formula & symmetry & case & method & remark & formation enthalpy [eV per atom] & experiment \\
\hline
YSc2InN4 & I4/mmm & - & r2SCAN & - & -1.49 & - \\
AlPSb$_{2}$Te$_{5}$ & P$\bar{3}$m1 & P$\bar{3}$m1 site ordering, fraction of unlike pairs = 0% & MACE-MPA-0 (machine-learned potential) & doubtful: it includes the strain energy of another functional's geometry & -0.07 & - \\
ZrTi2O6 & C222 & - & r2SCAN & doubtful: it includes the strain energy of another functional's geometry & -3.26 & - \\
CdO$_{2}$Sn & Cm & - & r2SCAN & doubtful: it includes the strain energy of another functional's geometry & -1.15 & - \\
C$_{3}$PbSn$_{2}$ & P3m1 & - & WC & doubtful: it includes the strain energy of another functional's geometry & 0.98 & - \\
CoP$_{3}$Si$_{3}$ & P2$_{1}$ & - & PBE & - & -0.33 & - \\
C$_{3}$HfSi$_{2}$ & Imm2 & - & PET-OMAD-S (machine-learned potential) & - & 0.26 & - \\
ordered InP$_{0.5}$Sb$_{0.5}$ & P3m1 & - & PBEsol & - & -0.08 & - \\
ZrSiO4 & Pmma & - & r2SCAN & - & -3.19 & ZrSiO4 (phase not stated): formation enthalpy -2036 kJ/mol (298 K) \\
Mg2TiZrO6 & P4/mcc & - & r2SCAN & doubtful: it includes the strain energy of another functional's geometry & -2.96 & - \\
Sr2TiTaO6 & I4/m & - & MACE-MPA-0 (machine-learned potential) & - & -3.20 & - \\
Au$_{2}$Cl$_{3}$ & R$\bar{3}$c & - & PET-OMAD-S (machine-learned potential) & - & -0.02 & - \\
ordered Hg$_{0.2}$Mg$_{0.8}$Te & I$\bar{4}$ & - & PET-OMat-S (machine-learned potential) & - & -0.73 & - \\
LiNiS$_{2}$Se$_{2}$ & P2/m & - & PET-OMat-S (machine-learned potential) & - & -0.41 & - \\
AlIn$_{5}$P$_{6}$ & P3m1 & - & PBEsol+D3(BJ) & - & -0.18 & - \\
NiCu & P-6m2 & - & PBE & doubtful: it includes the strain energy of another functional's geometry & 0.06 & - \\
AlCa$_{2}$O$_{6}$Ta & P4/mmm & - & PBE & - & -2.98 & - \\
ordered Ge$_{0.75}$Si$_{0.25}$O$_{2}$ & R$\bar{3}$ & - & PBEsol & - & -1.77 & - \\
BrCsI$_{5}$RbSn & Imm2 & - & PET-MAD-S 1.6 (machine-learned potential) & - & -1.26 & - \\
MoN$_{6}$Nb$_{2}$Ta$_{2}$Ti & P$\bar{6}$ & - & r2SCAN & - & -1.30 & - \\
Fe2Pt3Ni3 & P-4m2 & - & r2SCAN & doubtful: it includes the strain energy of another functional's geometry & -0.25 & - \\
Ni3Cu3Sn2 & Pm & - & PBE & - & -0.10 & - \\
AlAs$_{2}$Ga$_{3}$Sb$_{2}$ & Cm & - & PBE & - & -0.25 & - \\
PtS$_{4}$Ta & P2/m & - & r2SCAN+D3(BJ) & - & -0.77 & - \\
Cd3S2Se & P-3m1 & - & PBE & - & -0.48 & - \\
CdHgS$_{4}$Sn$_{2}$ & P3m1 & - & PBEsol & - & -0.27 & - \\
α2-AlTi$_{3}$ & - & - & PBE & - & -0.28 & formation enthalpy -96 kJ/mol, or -0.25 eV/atom \\
AlO$_{6}$Pb$_{2}$Ta & Fm$\bar{3}$m & - & AM05 & - & -2.25 & - \\
GeTe & P$\bar{6}$m2 & - & PBEsol & - & 0.06 & GeTe (R3m): formation enthalpy -33.5 kJ/mol \\
Ti2NF2Br & Pmmm & - & SevenNet-0 (machine-learned potential) & - & -2.20 & - \\
SrZrO3 & Imma & - & PBE & - & -3.28 & SrZrO3 (Pnma): formation enthalpy -1767.3 kJ/mol, or -3.6634 eV/atom (298 K) \\
Cs$_{5}$NaSe$_{3}$ & P$\bar{6}$2m & - & PBEsol & - & -0.96 & - \\